Calculated properties

* SrTiN2 [P4/nmm, tetragonal], P = 20 GPa: LDA calculated smallest direct gap 0.435 eV [experiment: SrTiN2 (P4/nmm) at ambient pressure: band gap = 1.63 eV (polycrystal, optical absorption edge)]
* Nb2V2GaC3 [P63/mmc, hexagonal]: PBE magnetic moment 0.00 μB/atom
* TiZrO4 [R-3m, rhombohedral]: PBEsol electron effective mass 1.60 m_e
* ZnSiS3, 2D form, with the lattice vectors of CdSiS3: LDA (remark: doubtful) work function 5.35 eV
* VZn3 [Pm-3m, cubic], (001) biaxial strain, ε = -1.5%: SevenNet-0 (machine-learned potential) lowest optical phonon at the zone centre (negative if imaginary) 139.1 cm⁻¹
* WMoSe2Te2 [P3m1, trigonal], (0001) biaxial strain, ε = +1.5%: PBE+D3(BJ) (remark: doubtful) mean electronic relative permittivity 15.89, long-wavelength refractive index (mean over directions) 3.986
* cubic perovskite lead metastannate: PBE lattice constant a 4.129 Å, density 8.820 g/cm³, mean distance to the nearest neighbour 2.236 Å [experiment: PbSnO3 (phase not stated): density = 8.1 g/cm³]
* Li7TaO6 [R3, rhombohedral], +4.5% strain along [0001], no Poisson relaxation: LDA (remark: doubtful) hole mass (harmonic mean over directions) 1.223 m_e
* Ba2ZrPbO6 [Fm-3m, cubic]: HSE06@PBE calculated smallest direct gap 3.677 eV
* ZnSe [Fm-3m]: PBE density of states within about 0.2 eV of the Fermi level 0.284 states/eV per atom, mean Fermi velocity 4.819 10⁵ m/s, energy relative to the zinc blende structure 308.9 meV/atom
* silver(I) chloride [P63mc, hexagonal]: HSE06 calculated band gap 2.66 eV [experiment: AgCl (Fm-3m): band gap = 3.2 eV (indirect)]
* GaN [P63/mmc], at 2 GPa: LDA calculated smallest direct gap 1.676 eV [experiment: GaN (P63mc) at ambient pressure: band gap = 3.36 eV (bulk)]
* SbFeO3 [R3m, rhombohedral], -1.5% uniaxial strain parallel to [0001]: r2SCAN lattice constant a 5.643 Å, lattice constant c 7.014 Å, density 5.810 g/cm³, mean distance to the nearest neighbour 1.940 Å, shortest distance from Fe to its first shell of neighbours 1.918 Å, longest distance from Fe to its first shell of neighbours 1.918 Å
* Fe2STe, 2D form: revPBE (remark: doubtful: a missing or small moment may come from starting with too little spin, or none) density of states within about 0.2 eV of the Fermi level 0.718 states/eV per atom
* TiHf2NbO8 [P2]: MACE-MPA-0 (machine-learned potential) bulk modulus 149 GPa
* kotoite (Mg3B2O6), (010) biaxial strain, ε = -0.75%: PBEsol energy relative to the unstrained cell 1.213 meV/atom, mean in-plane stress, positive in tension -2.471 GPa